Simulation summary

Crystal & Space group & Case & experiment & Method & Remark & Calculated bandgap [eV] \\
\hline
(11$\bar{2}$0) trigonal Sn$_3$Ge$_4$C surface & P3m1 & 6.1-Å-thick slab & - & r²SCAN & - & 0.00 \\
(10$\bar{1}$0) hexagonal CoTi$_6$S$_2$ surface & P$\bar{6}$2m & 11.6-Å-thick slab & - & vdW-DF-cx & - & 0.00 \\
orthorhombic GaAgS$_2$ & Fdd2 & - & GaAgS2 (I-42d): band gap = 2.75 eV (298 K) & HSE06 & - & 2.27 \\
V5Al2 & C2/m & (100) surface, 4.6 Å film & - & PBEsol & - & 0.00 \\
monoclinic Pt$_2$SSe$_2$Te & P2$_1$ & - & - & LDA & - & 0.98 \\
(11$\bar{2}$0) rhombohedral CuPt$_3$ surface & R$\bar{3}$m & 4.1-Å-thick slab & - & HSE06 & - & 0.00 \\
(110) tetragonal SnIn$_2$S surface & I$\bar{4}$2d & 6.6-Å-thick slab & - & HSE03+SOC & - & 0.57 \\
SrAg2GaS4 & - & (100) film, about 10 Å thick (on the ordered crystal's own axes), with Se for the outermost S & - & HSE06 & - & 0.00 \\
(11$\bar{2}$0) rhombohedral NiRhTi$_2$Sb$_2$ surface & R3m & 6.3-Å-thick slab & - & HSE06 & - & 0.00 \\
CaRuGa2 & Pnma & (010) surface, 10.2 Å film & - & HISS & - & 0.00 \\
triclinic Ta$_2$AlScO$_8$ & P1 & - & - & HSE06 & - & 4.66 \\
MgCuAs & P3m1 & (11-20) surface, 6.2 Å film & - & HSE06 & - & 0.75 \\
(001) orthorhombic Y$_2$Mg surface & Cmcm & 13.5-Å-thick slab & - & LDA & - & 0.00 \\
(11$\bar{2}$0) hexagonal AlCuNiZr surface & P$\bar{6}$m2 & 10.3-Å-thick slab & - & LDA & - & 0.00 \\
orthorhombic Ba$_2$Si$_3$ & Cmcm & - & - & r²SCAN & - & 0.00 \\
orthorhombic MoW$_2$Nb$_2$Ta & Amm2 & - & - & PBEsol & - & 0.00 \\
(100) tetragonal NiIrCaP$_2$ surface & I$\bar{4}$m2 & 3.9-Å-thick slab & - & HSE06 & - & 0.00 \\
(100) tetragonal Bi$_2$SnBa$_2$ surface & P4/mbm & 12.6-Å-thick slab & - & HSE06 & - & 0.00 \\
orthorhombic CrErO$_3$ & - & - & optical gap = 3.28 eV (from a Tauc plot for a direct gap, at an unstated temperature, by diffuse reflectance, on a powder) & HSE06 & doubtful & 4.10 \\
(010) monoclinic WGeAs surface & C2/m & 4.9-Å-thick slab & - & HSE06 & - & 0.00 \\
rhombohedral SnZn$_2$GeO$_6$ & R3 & - & - & r²SCAN & - & 2.13 \\
LaIrNi2 & R3m & (11-20) surface, 4.2 Å film & - & HSE06 & - & 0.00 \\
Sc$_5$SbSe$_5$ & - & (100) thin film, around 12 Å in thickness, indices relative to the ordered structure's axes & - & vdW-DF2 & - & 0.00 \\
Fr3HBrF & No. 12 & - & - & HSE06 & - & 3.24 \\